Computed values

r2SCAN predicts that the Hf-Ir-Au compound HfIrAu [Cmcm] has an average DOS within approximately ±0.2 eV of the Fermi level of 0.461 states/eV per atom, a polycrystalline shear modulus in the Voigt-Reuss-Hill approximation of 61.87 GPa, a Hill-averaged Young's modulus of 168.0 GPa, a Hill-averaged Poisson ratio of 0.358, a v<sub>L</sub> (polycrystal) of 3.964 km s⁻¹ and a polycrystalline transverse sound velocity of 1.865 km s⁻¹.

r2SCAN gives the Ni-Cu compound NiCu<sub>2</sub> [C2/m] (at a pressure of 16 GPa) a lattice parameter a of 8.081 Å, a unit-cell parameter b of 2.446 Å, a length of lattice vector c of 6.881 Å, a ρ of 10.02 g cm⁻³, an average distance from each atom to its closest neighbor of 2.413 Å and an average first-shell bond length around the Cu site of 2.483 Å.

vdW-DF-cx gives the calcium tin sulfide CaSnS<sub>2</sub> [P4/mmm] a frequency of the lowest Γ-point optical mode (negative values denote imaginary frequencies) of 75.27 cm^-1.

r²SCAN+rVV10 gives ordered Sn<sub>0.5</sub>Si<sub>0.5</sub>C<sub>3</sub> [Amm2] a calculated E<sub>gap</sub> of 0.00 eV.

PBE0@PBE predicts that Ba<sub>2</sub>TlPCl<sub>2</sub> [P-6m2] ([1-100] axis strained uniaxially by -2.25%) has a calculated smallest valence-to-conduction band gap at the same k-point of 1.985 eV.

PBEsol gives the barium iridium scandium oxide Ba<sub>2</sub>IrScO<sub>6</sub> [I4/mmm] a magnetic moment per atom of 0.00 μB per atom.

HSE06 gives Ta<sub>5</sub>C<sub>3</sub>P<sub>2</sub> [R-3m] ([0001] axis strained uniaxially by -1.5%) a calculated E<sub>gap</sub> of 0.00 eV.

PBEsol gives Pb<sub>3</sub>F<sub>4</sub>Br<sub>2</sub> [P-3m1] (remark: doubtful: two programs disagree under PBEsol) a harmonic average of the effective mass of holes over crystal directions of 3.740 m₀ and a Hill-averaged Poisson ratio of 0.291.

PBEsol gives Hf<sub>2</sub>OF<sub>5</sub> [Immm] a mean atomic volume of 17.1 Å3/atom.

PET-MAD-S 1.6 (machine-learned potential) gives ordered Ti<sub>5</sub>Zn<sub>4</sub>In<sub>0.5</sub>Ga<sub>0.5</sub> [I4/mmm] (remark: without LO-TO splitting) an ω<sub>max</sub>(Γ) of 293 cm^-1.

r²SCAN+rVV10 gives Mo3S4Se2 [Cm] (remark: doubtful) a CBM effective mass of 0.61 m₀.

revTPSS gives cubic perovskite barium metatitanate a mean atomic volume of 12.8 Å3/atom. When BaTiO3 (Pm-3m) is measured, the volume is 13.61 Å³/atom (diffraction).

SevenNet-0 (machine-learned potential) gives MoAu8 [I4/mmm] an elastic modulus C<sub>44</sub> of 18.78 GPa, a Hill-averaged Poisson ratio of 0.460, a v<sub>L</sub> (polycrystal) of 2.987 km s⁻¹, a polycrystalline transverse sound velocity of 0.809 km s⁻¹ and an elastic Debye temperature θ<sub>D</sub> of 105.8 K.

r2SCAN predicts that the Pt-Co-Al compound Pt<sub>4</sub>CoAl<sub>5</sub> [P4/mmm] (shear strain of +3% between the [001] and [100] directions) has an average DOS within approximately ±0.2 eV of the Fermi level of 0.309 states/eV per atom, a spin polarization near E<sub>F</sub> of 5.60 % and a largest on-site spin moment of 1.049 μB.

PET-OMAD-S (machine-learned potential) gives Ba4As2S [Fd-3m] a v<sub>L</sub> (polycrystal) of 3.103 km s⁻¹, a polycrystalline transverse sound velocity of 1.442 km s⁻¹ and an elastic Debye temperature θ<sub>D</sub> of 138.4 K.

HSE06 gives the Pd-Ag-Au-In compound PdAg<sub>3</sub>Au<sub>3</sub>In<sub>5</sub> [P3m1] a calculated E<sub>gap</sub> of 0.00 eV.

SevenNet-l3i5 (machine-learned potential) gives the Hf-Pt compound Hf<sub>3</sub>Pt [Pm-3n] (at the lattice parameters of Ti<sub>3</sub>Pt) a bulk modulus B<sub>0</sub> of 403 GPa.

MS-B86bl predicts that ordered RhPdSb<sub>0.5</sub>As<sub>0.5</sub> [P4mm] ([110] axis strained uniaxially by +1%) has a calculated E<sub>gap</sub> of 0.00 eV.

BEEF-vdW predicts that the Cr-Ru-Fe compound CrRuFe<sub>2</sub> [P4/mmm] ([110] axis strained uniaxially by +0.8%) (remark: doubtful) has a magnetic moment per atom of 0.64 μB per atom.

HSE03 predicts that the Al-Y-Ag compound AlYAg<sub>2</sub> [Fm-3m] has a calculated E<sub>gap</sub> of 0.00 eV.

PBEsol gives SrO [P63/mmc] (+2% biaxial strain in the (11-20) plane) a mean atomic volume of 17.1 Å3/atom. In the lab, unstrained SrO (Fm-3m) shows a volume of 17.19 Å³/atom (298 K, diffraction).

r²SCAN+D3(BJ) gives C<sub>3</sub>H<sub>6</sub>Cl<sub>6</sub>Si<sub>3</sub> [P-1] a harmonic average of the effective mass of holes over crystal directions of 2.870 m₀.

TASK gives Na<sub>2</sub>LiSbS<sub>4</sub> [I-4] (at the lattice parameters of Na<sub>2</sub>LiSbSe<sub>4</sub>) a harmonic average of the effective mass of holes over crystal directions of 1.594 m₀.

PBEsol predicts that barium metastannate (BaSnO<sub>3</sub>) [R-3m] has a polycrystalline shear modulus in the Voigt-Reuss-Hill approximation of 34.30 GPa, a Hill-averaged Young's modulus of 92.42 GPa, an elastic modulus C<sub>11</sub> of 168.3 GPa, an elastic modulus C<sub>12</sub> of 59.46 GPa and an elastic modulus C<sub>13</sub> of 58.50 GPa. When BaSnO3 (Pm-3m) is measured, the Young's modulus is 244 GPa (powder, ultrasonic pulse-echo). When BaSnO3 (cubic, Pm-3m) is measured, the shear modulus is 99.9 GPa (ceramic).

r2SCAN predicts that stannite-type Cu<sub>2</sub>HgSiTe<sub>4</sub> ([100] axis strained uniaxially by +1%) has a mean atomic volume of 28.1 Å3/atom.

MACE-MPA-0 (machine-learned potential) gives the thorium tin sulfide ThSnS<sub>3</sub> [P2<sub>1</sub>/m] a bulk modulus B<sub>0</sub> of 43 GPa.

r2SCAN predicts that the magnesium lead zinc telluride Mg<sub>2</sub>PbZnTe<sub>4</sub> [Pm] (at the lattice parameters of Mg<sub>2</sub>HgZnTe<sub>4</sub>) has a harmonic average of the effective mass of holes over crystal directions of 0.401 m₀.

PBEsol gives the Cu-Ru-Ni-Al compound Cu<sub>4</sub>Ru<sub>2</sub>NiAl<sub>9</sub> [P4mm] a frequency of the lowest Γ-point optical mode (negative values denote imaginary frequencies) of -26.82 cm^-1.

PBEsol predicts that yttrium trichloride (YCl<sub>3</sub>) [P6<sub>3</sub>/m] has a ρ of 3.522 g cm⁻³, an average distance from each atom to its closest neighbor of 2.750 Å, a lattice parameter a of 7.335 Å, a length of lattice vector c of 3.952 Å and an average nearest-neighbor distance at the 9-coordinate Y site of 2.805 Å. As measured, YCl3 (C2/m) has a density of 2.67 g/cm³.

LDA gives the aluminum telluride Al<sub>5</sub>Te<sub>6</sub> [C2/m] (at the lattice parameters of In<sub>5</sub>Te<sub>6</sub>) an average DOS within approximately ±0.4 eV of the Fermi level of 0.310 states/eV per atom.

PBEsol predicts that the Fe-Pt compound Fe<sub>3</sub>Pt<sub>8</sub> [C2/m] has a formation enthalpy of -0.16 eV/atom.

r²SCAN+rVV10 gives the yttrium chromium aluminum oxide YCr<sub>2</sub>AlO<sub>6</sub> [R3] (ordered, space group R3, 12% unlike pairs) (remark: not the ground state) a largest on-site spin moment of 2.599 μB and a configurational energy relative to the ordered R3 structure containing 100% unlike pairs of -3.343 meV atom⁻¹.